DFT results

* trigonal TaMoSeSTe₂ in P3m1: PET-OMat-S (machine-learned potential) (remark: doubtful: it includes the strain energy of another functional's geometry) formation energy -0.5 eV atom⁻¹
* trigonal PtCo₂Ni in P3m1, -2.4% uniaxial strain along [1-100]: DFT (PBEsol) mean atomic volume 12 Å3/atom
* orthorhombic Mg₂Sn₃O₅ in Imm2: DFT (PBEsol) formation energy -1.8 eV atom⁻¹
* trigonal MgCd₂BeS₄ in P3m1: DFT (PBE) hole effective mass mh* harmonically averaged over directions 0.524 m₀
* Sr2ZrRuO6 in I4/m: r2SCAN meta-GGA density of electronic states g(E) within roughly 0.2 eV on either side of the Fermi level 0.257 states/eV per atom, spin polarisation in the vicinity of the Fermi level -100 %, largest single-site spin moment (m_max) 1.458 Bohr magnetons
* orthorhombic GdNi₂Ga₁₀ in Cmcm: PBE+U magnetic moment 0.5 μB/atom
* monoclinic In₃Ga₂AlSb₆ in Cm: MACE-MPA-0+D3(BJ) (machine-learned potential) B0 49 GPa
* trigonal Al₂Cu in P-3m1: r2SCAN meta-GGA mean atomic volume 14 Å3/atom [experimental value: Al2Cu (I4/mcm): volume = 14.96 Å³/atom (diffraction)]
* hexagonal NbSTe in P-6m2: r2SCAN meta-GGA density of electronic states g(E) within roughly 0.2 eV on either side of the Fermi level 1.144 states/eV per atom
* Ta3Ti2V2C7 in R-3m: PET-MAD-S 1.6 (machine-learned potential) (remark: without LO-TO splitting) ω_max(Γ) 693 cm-1
* rhombohedral InGaS₃ in R32: r2SCAN+D3(BJ)-ATM mean atomic volume 20 Å3/atom
* Li2BiGaO4 in P-3m1: r2SCAN meta-GGA theoretical VBM–CBM gap 1.3 eV